First-principles data

crystal; symmetry; system; functional; mean atomic volume [A^3/atom]; measured
33R-SiC; R3m; -1% biaxial strain in the (11-20) plane; PET-OMat-S (machine-learned potential); 10; unstrained SiC (P3m1): volume 10.35 Å³/atom (diffraction)
Cd1 S5 Zn4; R3m; -; SevenNet-l3i5 (machine-learned potential); 21; -
Mg6Cu2Pd; P-3m1; -; DFT (r2SCAN); 17; -
Ag2 Mg1 Pd3; P-3m1; -; DFT (r2SCAN); 16; -